Computed values

VPtSSe3 (space group P3m1) / rVV10 / lowest optical phonon at the zone centre (negative if imaginary) 34.10 cm⁻¹
Ag2Pd5S (space group I4mm) / PET-OMat-S (machine-learned potential) (remark: without LO-TO splitting) / top optical phonon 332 cm-1
Ag4Mo (space group I4/m), at the lattice parameters of MoPd4 / r2SCAN / mean distance to the nearest neighbour 2.733 Å / mean distance from the Ag site to its 12 nearest neighbours 2.761 Å
CaPb2SrTe4 (space group P2/m) / r2SCAN / hole mass (harmonic mean over directions) 0.322 m_e
Rb2Sb2Si (space group Ibam), (010) in-plane biaxial strain of +1% / r²SCAN+D3(BJ)-ATM / computed band gap 0.8 eV
AlCoCuNi (space group P4mm) / rev-vdW-DF2 / net moment 0.4 μB/atom
AsTeU (space group I4/mmm) / SevenNet-l3i5 (machine-learned potential) / volume 25 Å³/atom; vs measured: volume = 24.79 Å³/atom (diffraction)
C15 LuNi2 / r2SCAN / density 11.31 g/cm³ / mean distance to the nearest neighbour 2.618 Å / lattice constant a 7.003 Å / mean distance from the Lu site to its 16 nearest neighbours 2.936 Å; vs measured: a = 7.083 Å (C15 Cu2Mg type)
ZrHg2Sb (space group I-4m2), -1.6% biaxial strain in the (001) plane / PET-MAD-S 1.6 (machine-learned potential) / volume 22 Å³/atom
Al6Cu (space group C2/m), at 5 GPa / PET-OMat-S (machine-learned potential) / volume 15 Å³/atom
C4Ta3Ti (space group Pm-3m) / PBEsol+DMFT / largest lasting moment of a d shell in the paramagnet 0.054 μB / largest instantaneous moment of a d shell 1.503 μB / mass enhancement of the quasiparticles 1.024
Sn3SiC (space group Ima2), at 2 GPa / MS0 (remark: doubtful) / density of states within about 0.2 eV of the Fermi level 0.290 states/eV per atom